delta′-niobium(III) nitride (uniaxial strain ε = +1% along [0001]) was studied in MACE-MPA-0 (machine-learned potential), where its strain energy per atom equals 1.459 meV atom⁻¹ and its axial stress under uniaxial loading (tensile positive) equals 4.323 GPa.
Pb2SnTi3O9 (P4/mmm) was studied in PBE, where its enthalpy of formation equals -2.27 eV/atom.
Within MACE-MPA-0 (machine-learned potential), ZnIn2Se4 (zinc indium selenide) (No. 39) is found to have a mean atomic volume of 28.5 Å^3/atom. Experiment gives ZnIn2Se4 (I-4) a volume of 26.60 Å³/atom (diffraction).
Within MACE-MPA-0 (machine-learned potential), VMnZn6 (P4/mmm) (-2.4% biaxial strain in the (001) plane) is found to have a strain energy per atom of 7.527 meV atom⁻¹ and a ⟨σ∥⟩ (tension positive) of -3.727 GPa.
ordered In1.5Al1.5As1.5Sb0.5Bi (No. 8) was studied in MACE-MPA-0 (machine-learned potential), where its enthalpy of formation equals -0.08 eV/atom.
Within r2SCAN, Ge (germanium) is found to have a mean atomic volume of 22.9 Å^3/atom. In the lab, it shows a volume of 22.63 Å³/atom (298 K, diffraction).
ordered Cd0.5Zn0.5Se0.5S0.5 (No. 25) was studied in PBE, where its mean atomic volume equals 24.7 Å^3/atom.
Within revTPSS, YEuN2 (No. 187) (at a pressure of 5 GPa) is found to have an electronic DOS g(EF) of 0.981 states/eV per atom, a ⟨vF⟩ of 1.228 10⁵ m/s, an electron spin polarization in an energy window around EF of 100 % and a largest on-site spin moment of 5.996 Bohr magnetons.